According to DFT-r2SCAN, a neutral N vacancy in wurtsalt ZnZrN2 [P3m1] (site 1c at 2/3 1/3 0.19, N-rich) has a defect formation energy of 3.27 eV.
According to DFT-r2SCAN, a neutral Cu vacancy in L10 NiCu [P4/mmm] (Cu-rich) has a defect formation energy of 1.60 eV.
At the DFT-r2SCAN level, V_Nb^0 in Nb (μ_Nb at the Nb-rich limit) shows a defect formation energy of 2.93 eV. Measurements on Nb (Im-3m) find a vacancy formation energy of 2.65 eV (by positron annihilation).
At the DFT-r2SCAN level, V_P^0 in trigonal AlGeP [P3m1] (P-rich chemical potential, lattice site 1c, frac. coords. [2/3, 1/3, 0.41]) shows a defect formation energy of 4.07 eV.
According to DFT-r2SCAN, a neutral La vacancy in LaFe4P12 [Im-3] (La-rich) has a defect formation energy of 5.52 eV.
According to DFT-r2SCAN, a neutral S vacancy in In6S7 [P21/m] (site 2e at 0.75 0.25 0.32, S-rich) has a defect formation energy of 2.09 eV.
According to r2SCAN+U, V_K^0 in trigonal KCr(SO4)2 [P-3] (μ_K at the K-rich limit) has a defect formation energy of 5.97 eV.
At the DFT-r2SCAN level, a neutral Cr vacancy in Cr3Ir [Pm-3n] (Cr-rich) shows a defect formation energy of 2.21 eV.
At the DFT-r2SCAN level, V_Y^0 in monoclinic YSc3O6 [P21/m] (μ_Y at the Y-rich limit) shows a defect formation energy of 12.42 eV.
At the DFT-r2SCAN level, V_C^0 in orthorhombic Y2B3C2 [Cmmm] (μ_C at the C-rich limit) shows a defect formation energy of 2.19 eV.
According to DFT-r2SCAN, V_Al^0 in hexagonal YZnAl [P63/mmc] (μ_Al at the Al-rich limit) has a defect formation energy of 1.93 eV.
At the DFT-r2SCAN level, V_Rb^0 in orthorhombic Rb2CdO2 [Pbcn] (μ_Rb at the Rb-rich limit) shows a defect formation energy of 2.65 eV.
According to r2SCAN+rVV10, a neutral Te vacancy in Zn4Te3Se [P-43m] (Te-rich) has a defect formation energy of 3.40 eV.
At the r2SCAN+rVV10 level, a neutral S vacancy in 3R-MoSeS [R3m] (S-rich) shows a defect formation energy of 3.29 eV.
At the DFT-r2SCAN level, V_Tl^0 in cubic Fr2TlInF6 [Fm-3m] (μ_Tl at the Tl-rich limit) shows a defect formation energy of 2.99 eV.
At the DFT-r2SCAN level, a neutral Zr vacancy in HfZrMnIr [F-43m] (Zr-rich) (remark: ends as Mn on Zr's site beside a vacancy of Mn) shows a defect formation energy of 1.08 eV.
According to DFT-r2SCAN, a neutral Ge vacancy in Ti2GeSi [Amm2] (Ge-rich) has a defect formation energy of 2.47 eV.
At the DFT-r2SCAN level, V_O^0 in monoclinic Ag2Ti4O9 [C2/m] (4i site at (0.48, 0, 0.14), O-rich conditions) shows a defect formation energy of 3.63 eV.
At the r2SCAN+U level, V_O^0 in cubic BaFeO3 [Pm-3m] (μ_O at the O-rich limit) shows a defect formation energy of 0.23 eV.
At the DFT-r2SCAN level, a neutral O vacancy in Sr2Ti2Sb2OF2 [I4/mmm] (O-rich) shows a defect formation energy of 5.84 eV.
According to DFT-r2SCAN, V_Si^0 in trigonal MgAl2Si2 [P-3m1] (μ_Si at the Si-rich limit) has a defect formation energy of 1.62 eV.
At the DFT-r2SCAN level, a neutral F vacancy in IrF4 [P212121] (site 4a at 0.03 0.86 0.74, F-rich) (remark: Another defect let the crystal relax to a form that is 10 meV per atom lower, so the crystal is unstable at 0 K, and these numbers are for the undistorted form) shows a defect formation energy of 3.15 eV.
At the DFT-r2SCAN level, a neutral N vacancy in Ta5N6 [P63/mcm] (N-rich) shows a defect formation energy of 2.62 eV.
According to DFT-r2SCAN, V_Mn^0 in cubic MnFe3Co4 [Im-3m] (μ_Mn at the Mn-rich limit) (remark: ends as Co on Mn's site beside a vacancy of Co) has a defect formation energy of 2.75 eV.